Simulation summary

We ran MACE-MPA-0 (machine-learned potential) on Ba3Sn2O7 (Cmmm) (-1.6% (100) biaxial strain) and found that its cell volume per atom is 16.2 Å³/atom.
When ZrPd3 (Pm-3m) is calculated with GGA-PBEsol, the cell volume per atom is 15.6 Å³/atom. Experiment gives ZrPd3 (P63/mmc) a volume of 15.74 Å³/atom (diffraction).
We ran rVV10 on C2H2N6O4 (P21/c) and found that its cell volume per atom is 10.8 Å³/atom. In experiments on it, the volume is 11.47 Å³/atom (293 K, diffraction).
When Co (Pm-3n) is calculated with PET-OMat-S (machine-learned potential), the cell volume per atom is 11.0 Å³/atom. When Co (Fm-3m) is measured, the volume is 11.13 Å³/atom (291 K, diffraction).
We ran GGA-PBEsol on AgF2H (R-3m) (under an applied pressure of 4 GPa) and found that its cell volume per atom is 11.0 Å³/atom.
We ran AM05 on Na2Mn3Cl8 (R-3m) (parallel spins) and found that its cell volume per atom is 24.0 Å³/atom. As measured, Na2Mn3Cl8 (R-3m) has a volume of 24.19 Å³/atom (diffraction).
When SnPtS2Te2 (P2/m) is calculated with rev-vdW-DF2, the cell volume per atom is 25.0 Å³/atom.
We ran N12 on KBiF6 (R-3) and found that its cell volume per atom is 16.4 Å³/atom. Experiment gives KBiF6 (P-4c2) a volume of 17.33 Å³/atom (diffraction).